DFT results

r2SCAN run on Hg3Te2Br2 [I213] finished: net magnetic moment μ = 0.00 μB per atom
DD-r2SCANH run on KCl3 [P-3c1] finished: difference between the lowest direct and fundamental band gaps (E_dir − E_g) in DD-r2SCANH = 0.00 eV
HSE06 run on Be2Ga2S5 [P-4] finished: calculated band gap = 3.75 eV
r2SCAN+rVV10 run on cubic perovskite CsHgCl3 finished: cell volume per atom = 29.5 Å^3/atom [measured: volume = 32.20 Å³/atom (diffraction)]
HSE06 run on Th2O2NF [R3m] finished: cell volume per atom = 14.9 Å^3/atom
r2SCAN run on CaDy2ThS6 [P21/m] finished: cell volume per atom = 22.6 Å^3/atom
r2SCAN run on In(OH)2F [Cc] finished: crystallographic density D_x = 4.37 g/cm³, E_coh per atom = 3.94 eV atom⁻¹
r2SCAN-D4 run on TON-type SiO2 with 0 CH2 bridges finished: bulk modulus B (isotropic strain) = 20.8 GPa, binding energy of H2O = 34.1 kJ mol⁻¹
r2SCAN+rVV10 run on (100) TiOBr2 surface [C2] finished: surface formation energy = 0.25 J m⁻²
r2SCAN run on Pr2Ir6B4H [Amm2], without spin polarization finished: cell volume per atom = 13.0 Å^3/atom
r2SCAN+U, scaled to measurement run on monoclinic Li2ZrO3 [C2/c] finished: r2SCAN+U ²E → ⁴A₂ transition energy of Mn⁴⁺ = 1.83 eV
Quantum ESPRESSO (PBE, equivalent core) run on NC–Si–O–Si(O)–H dimers at −1% strain finished: core-level shift (CLS) of N 1s = -1.26 eV, Si 2p core-level shift of the left atom = 1.66 eV
PET-MAD corrected by r2SCAN, by classical dynamics run on Pb2CdF6 [C2/c], element: F, temperature: 800, vacancies: 0 finished: log₁₀ of the MD-simulated 800 K F self-diffusivity D* (defect-free lattice, DFT-corrected machine-learning potential, may be an upper limit) = -4.97 cm²/s, logarithm of the fluorine ion conductivity (or its upper limit) in the pristine crystal at 800 K = 0.24 log₁₀ of S/cm, Arrhenius barrier E_act for F diffusion in the ideal crystal, by MD with a DFT-corrected force field = 0.29 eV
Our DFT code (PBEsol) run on SiC: 4H-SiC with 2 C added and 1 Si removed, structure 3d4814 finished: energy relative to the initial configuration = -2.29 eV
HSE06 run on Si3O5Br2 [I-4] finished: calculated band gap = 6.43 eV
r2SCAN+rVV10 run on (102) ThPd surface [Pnma] finished: workfunction = 3.39 eV
PBE run on RuB [P63/mmc] finished: net magnetic moment μ = 0.00 μB per atom
B3LYP-D3(BJ) run on SiMe(iPr)2(NMe2), 250 °C finished: transition-state (TS) energy for the reaction on oxide = 0.36 eV, reaction energy on oxide = -0.88 eV
VASP (PBEsol, Makov-Payne) run on threefold vacancy beside Nb and La in HfO2 at Δμ(O) = −4 eV finished: trap depth of the first electron = 1.78 eV, E_opt of the first trapped electron = 2.68 eV, binding energy (BE) = 1.08 eV
Our DFT code (PBEsol) run on Si: silicon with 2 O and 1 Si added, structure b895a3 finished: energy relative to the initial configuration = -0.43 eV
TASK run on L21 Fe2TiSi finished: calculated TASK band gap indirectness (E_dir − E_g) = 0.03 eV
r2SCAN+rVV10 run on spinel MgRh2O4 [Fd-3m] finished: crystallographic density D_x = 6.31 g/cm³, energy above the convex hull of competing phases = 12 meV per atom, E_coh per atom = 5.08 eV atom⁻¹
DD-RSH-CAM with spin-orbit coupling run on trirutile Al2TeO6 finished: calculated band gap = 6.06 eV
HSE06 run on ThPBr [R-3m] finished: calculated smallest valence-to-conduction band separation at the same k-point = 1.84 eV